Calculated properties

Formula; Space group; Case; Theory; Remark; Result; lab value
Hf3Ge2; P4/mbm; -; BLYP; -; "length of lattice vector a 7.246 Å; lattice constant c 3.765 Å"; a = 7.06, c = 3.72 Å (U3Si2 type)
monoclinic KZn4(BO3)3; No. 13; -; optB88-vdW; -; calculated minimum direct energy gap 2.88 eV; -
laurite (ruthenium(IV) sulfide); -; -; AM05; -; length of lattice vector a 5.572 Å; a = 5.58 Å (pyrite)
rutile germanium(IV) oxide; No. 136; -; BLYP, Reuss's bound, as under hydrostatic pressure; -; incompressibility 169 GPa; bulk modulus = 257.6 GPa (rutile, ultrasonics)
perite (PbBiO2Cl); -; -; BEEF-vdW; -; "length of lattice vector a 5.753 Å; b-axis length 12.824 Å; lattice constant c 5.690 Å"; a = 5.627, b = 12.425, c = 5.575 Å (diffraction, on the paper's own axes)
CrB-type HfPt; -; -; vdW-DF2; -; "length of lattice vector a 3.525 Å; b-axis length 10.594 Å; lattice constant c 4.365 Å"; -
A15 V3Ga; Pm-3n; -; SCAN; -; ΔEf -0.3 eV per atom; -
orthorhombic CsErZnTe3; No. 63; on the r2SCAN+rVV10 structure; G0W0 and the Wannier-Mott model, for the lowest exciton, which may be dark or indirect; "with the binding by the Wannier–Mott model; 4f levels left out"; calculated optical energy gap 2.66 eV; band gap = 2.12 eV (orthorhombic, approximate)